cadmium telluride (CdTe), ε_biax = -1% in the (110) plane by GGA-PBEsol (remark: without LO-TO splitting) -> top zone-centre optical mode 144 cm⁻¹ [experiment: unstrained CdTe (F-43m): highest zone-centre phonon = 141 cm⁻¹ (Raman scattering)]
YAgTe2 [#10] by GGA-PBEsol (remark: without LO-TO splitting) -> top zone-centre optical mode 181 cm⁻¹
ordered WS0.75Se1.25 [#156], ε_biax = +2.4% in the (0001) plane by rVV10 (remark: without LO-TO splitting) -> top zone-centre optical mode 383 cm⁻¹
rutile-type zirconium dioxide, ε_biax = +1% in the (001) plane by GGA-PBEsol (remark: without LO-TO splitting) -> top zone-centre optical mode 752 cm⁻¹ [experiment: unstrained ZrO2 (monoclinic, P21/c): highest zone-centre phonon = 757 cm⁻¹ (highest Raman-active mode, Raman spectroscopy)]